{"compound": "CsCrP2Se7", "space_group": "C2", "system": "-0.5% uniaxial strain along [100]", "method": "PBE0", "calculated band-gap energy [eV]": 2.9}
{"compound": "Si₂N₂O (disilicon dinitride oxide)", "space_group": "Cmc2₁, No. 36", "system": "(010) in-plane biaxial strain of +2.4%", "lab value": "unstrained Si2N2O (Cmc21): volume = 11.81 Å³/atom (diffraction)", "method": "DFT (PBE)", "V/N [Å³/atom]": 13}
{"compound": "SmMn₂Si₂", "space_group": "I4/mmm, No. 139", "system": "-3% equibiaxial strain in (001), other strain components zero", "method": "DFT-LDA", "magnetization M [μB per atom]": 1.7}
{"compound": "RhIrO₄", "space_group": "Cmmm, No. 65", "method": "DFT (PBEsol)", "bulk modulus K [GPa]": 280}
{"compound": "MoZr₂N₃", "space_group": "P3̄m1, No. 164", "method": "DFT (PBE)", "DOS within ~0.2 eV of EF [states/eV per atom]": 0.521}
{"compound": "Ga₂AlP₂As", "space_group": "P3m1, No. 156", "system": "(0001) in-plane biaxial strain of -2.4%", "method": "DFT (PBE)", "V/N [Å³/atom]": 21}
{"compound": "In₅P₄As", "space_group": "R3m, No. 160", "system": "+4.5% shear, axes [0001] and [11̄00]", "method": "r2SCAN meta-GGA", "calculated band-gap energy [eV]": 0.7}
{"compound": "CSi₇", "space_group": "Cm, No. 8", "method": "r2SCAN meta-GGA", "DOS within ~0.2 eV of EF [states/eV per atom]": 0.032}
{"compound": "In₆PAs₃Sb₂", "space_group": "P3m1, No. 156", "method": "PET-MAD-S 1.6 (machine-learned potential)", "formation energy from the elements [eV atom⁻¹]": -0.3}
{"compound": "HfSi₂O₆", "space_group": "C222, No. 21", "method": "DFT (PBE)", "V/N [Å³/atom]": 17}
{"compound": "α-tungsten trioxide", "space_group": "P4/nmm, No. 129", "method": "DFT (PBE)", "elastic stiffness constant C44 [GPa]": 56.74}
{"compound": "K₃Na₂Br₅", "space_group": "I4/mmm, No. 139", "method": "PET-MAD-S 1.6 (machine-learned potential)", "remark": "without LO-TO splitting", "highest Γ-point phonon frequency [cm-1]": 168}